With MACE-MPA-0 (machine-learned potential), we obtain for orthorhombic zinc silicon nitride (Pna2_1) (+2.4% biaxial strain in the (010) plane) an E_strain of 13.84 meV/atom and a mean in-plane stress σ_∥ (positive = tensile) of 8.565 GPa. Calculations on Cd3SeTe2 (Imm2) (+3.6% shear strain between [010] and [100]) with PBE0 yield a theoretical band-gap energy of 2.08 eV. With LAK, we obtain for SnZrO4 (C2) (+0.5% biaxial strain in the (001) plane) (remark: doubtful) a harmonic average of the effective mass of holes over crystal directions of 3.461 m0. Calculations on α-molybdenum disilicide (+2.4% uniaxial strain along [001], other dimensions held) with DFT-PBEsol yield a DOS within ~0.2 eV of E_F of 0.108 states/eV per atom. Calculations on an atomically thin sheet of WTe2 (tungsten telluride) (+2% biaxial strain in its plane) with HSE06@PBE yield a theoretical band-gap energy of 1.38 eV. With rev-vdW-DF2, we obtain for MoWSe3Te (P3m1) (-2.25% uniaxial strain along [11-20]) a volume of 21.4 Å³ per atom. Calculations on Nb5C2N3 (R-3m) with DFT-PBE yield a cell length a of 3.138 Å, a unit-cell parameter c of 38.82 Å, a ρ_calc of 7.982 g/cc, an avg. NN distance r_NN of 2.206 Å, a shortest C nearest-neighbour distance of 2.186 Å and a longest C bond length in the first coordination shell of 2.190 Å. Calculations on Co4Li3SbO8 (C2/m) with PBE+U yield a cell length a of 10.27 Å, a b of 6.138 Å, a unit-cell parameter c of 6.146 Å and a β (conventional cell) of 125.5 °. Calculations on MgZn2O3 (P3m1) (P3m1 order with 17% unlike pairs) with hybrid DFT (HSE06) yield a theoretical E_g^dir of 2.927 eV. Measurements on MgZn2O3 (alloy, P63mc) find a band gap of 3.99 eV (film, optical transmission). With DFT-PBE, we obtain for TiGa2AlP4 (Pm) a Ti-site bond length averaged over the 4 nearest neighbours of 2.419 Å. With DFT-PBEsol, we obtain for Hf2S3Se (P3m1) a theoretical band-gap energy of 0.00 eV. With r²SCAN+rVV10, we obtain for AlOs2Nb (Fm-3m) a DOS within ~0.2 eV of E_F of 0.057 states/eV per atom. With PBE+U, we obtain for In7Ni2Gd (I4/mmm) a largest atomic spin magnetic moment of 6.950 μ_B. With TPSS, we obtain for cubic perovskite MoBaO3 (+2% biaxial strain in the (110) plane, other dimensions held) (remark: doubtful: the k-mesh, or the interpolation on it, may be too coarse) a DOS within ~0.2 eV of E_F of 0.397 states/eV per atom. With DFT-PBEsol, we obtain for In2GaP3 (I-4m2) (-3% biaxial strain in the (110) plane) a theoretical E_g^dir of 0.768 eV. With PW91, we obtain for AuCu2Ag (P3m1) (-2.4% biaxial strain in the (10-10) plane) a theoretical band-gap energy of 0.00 eV. With DFT-PBE, we obtain for Zr4HfN5 (R-3m) (-1% biaxial strain in the (0001) plane) a DOS within ~0.2 eV of E_F of 0.345 states/eV per atom, an E_strain of 3.466 meV/atom and a mean in-plane stress σ_∥ (positive = tensile) of -4.559 GPa. Calculations on Al2NP (P-6m2) with DFT (LDA) (remark: doubtful: the cell is unstable against strain in DFT) yield an elastic stiffness c11 of 137.0 GPa, an elastic stiffness c12 of 255.0 GPa, an elastic stiffness c13 of 34.25 GPa, an elastic stiffness c33 of 72.16 GPa and an elastic stiffness c44 of 11.52 GPa. With SevenNet-0 (machine-learned potential), we obtain for MgCdSn2O6 (R3) (-0.75% biaxial strain in the (10-10) plane) a volume of 12.5 Å³ per atom. With SevenNet-l3i5 (machine-learned potential), we obtain for SnGeSiN4 (Pm) an incompressibility of 119 GPa. Calculations on FeY2NaO6 (R-3) with DFT-PBEsol yield a volume of 11.7 Å³ per atom. Calculations on RuNi (P4/mmm) with DFT-PBE yield a theoretical band-gap energy of 0.00 eV. With DFT-PBE, we obtain for Ga2AlN3 (P-3m1) (remark: without LO-TO splitting) an ω_max(Γ) of 676 cm-1. With DFT-PBE, we obtain for LuFeSi2 (Pnma) a cell length a of 7.399 Å, a b of 6.201 Å and a unit-cell parameter c of 5.299 Å.